Benchmark for SmRuSi (P4/nmm)

Volume. In the lab it is 19.50 Å³/atom (diffraction). Calculations give 20.17 Å³/atom with MACE-MPA-0 (machine-learned potential), 20.03 Å³/atom with r2SCAN, 19.66 Å³/atom with PBEsol and 20.15 Å³/atom with PBE.